| Compound | Space group | System | Method | Remark | Result | measured |
|---|---|---|---|---|---|---|
| tricobalt boride | Pnma, orthorhombic | (0 0 1) facet, 4.3 Å film | r²SCAN+rVV10 | doubtful: it includes the strain energy of another functional's geometry | surface energy per unit area 3.0 J/m^2 | - |
| dinickel boride | I4/mcm, tetragonal | (1 0 1) facet, 8.0 Å film | PBE | - | DOS within ~0.2 eV of EF 0.616 states/eV per atom | - |
| ordered Sn0.5Ge0.5 | P3m1, trigonal | Si_Ge defect (next to 4 Ge), 1 in 12 | PBE | - | substitution energy 0.3 eV | - |
| Li2CuMoWO8 | P1, triclinic | V_Li× defect (site 1 of 2), 26-atom cell | r²SCAN+rVV10 | - | net magnetic moment of the simulation cell (spin only) 1 μB; highest spin magnetic moment among all atomic sites 0.712 μB | - |
| Li2PbGeS4 | I-42m, tetragonal | (1 0 0) facet, 13.0 Å film | HSE06@PBE | - | calculated direct gap Eg,dir 2.890 eV | - |
| Al4SnO8 | C2/m | Pb substituting for Al (6-fold site), 12.5% Pb | PBEsol | - | unit-cell parameter a 12.04 Å; b-axis length 3.096 Å; lattice parameter c 9.516 Å; average of the 6 shortest interatomic distances from the doping site 2.277 Å; relative change in volume per atom 7.655 % | - |
| ordered CdTe0.75Se0.25 | P-43m, cubic | - | PBE | - | mass per unit volume 5.528 g/cm^3; ⟨dNN⟩ 2.765 Å; unit-cell parameter a 6.493 Å; mean Te–neighbor distance (4 nearest neighbors) 2.844 Å; mean Se–neighbor distance (4 nearest neighbors) 2.718 Å | - |
| Ge2SiN4 | R3m, rhombohedral | In_Si defect (6-fold site), 1 in 4 | PBE | doubtful: the moment doesn't fit the electron count, so bands are partly filled on this k-mesh | net magnetic moment of the simulation cell (spin only) 0.553 μB; highest spin magnetic moment among all atomic sites 0.032 μB | - |
| TiTaSi4 | Amm2, orthorhombic | (0 1 0) facet, 7.1 Å film | AM05 | - | workfunction 4.4 eV | - |
| WTa | Cmmm, orthorhombic | - | PBE | - | DOS within ~0.2 eV of EF 0.716 states/eV per atom; average band velocity magnitude at EF 6.649 10⁵ m/s | - |
| C40 niobium disilicide | P6222, hexagonal | (0001) facet, 4.4 Å film | PET-OMAD-S (machine-learned potential) | doubtful | surface energy per unit area 2.1 J/m^2 | - |
| ordered In0.5Ga0.5Se | P-3m1, trigonal | atomically thin sheet, 4 layers | LDA | - | ionization energy 5.7 eV | - |
| ZrNbN2 | Pmma, orthorhombic | V_N× defect (next to 2 Nb and 4 Zr), 32-atom cell, from the pure elements | revTPSS | doubtful: it includes the strain energy of another functional's geometry | formation enthalpy 2.9 eV | - |
| Cu3Au-type MnPt3 | - | - | PBE | - | DOS within ~0.4 eV of EF 0.814 states/eV per atom; electron spin polarization in an energy window around EF 28.47 %; highest spin magnetic moment among all atomic sites 3.789 μB | ordered moment = 3.6 μB (for Mn, 77 K, neutron diffraction with magnetization) |
| ε-Cu3Sn | Pmmn | Ag substituting for Cu (site 1 of 2), 16.7% Ag | LDA | - | DOS within ~0.4 eV of EF 0.246 states/eV per atom | - |
| 6R-TaS2 | R3m | Br substituting for S (site 4 of 4), 1 in 16 | optB88-vdW | doubtful: it includes the strain energy of another functional's geometry | substitution energy 0.0 eV | - |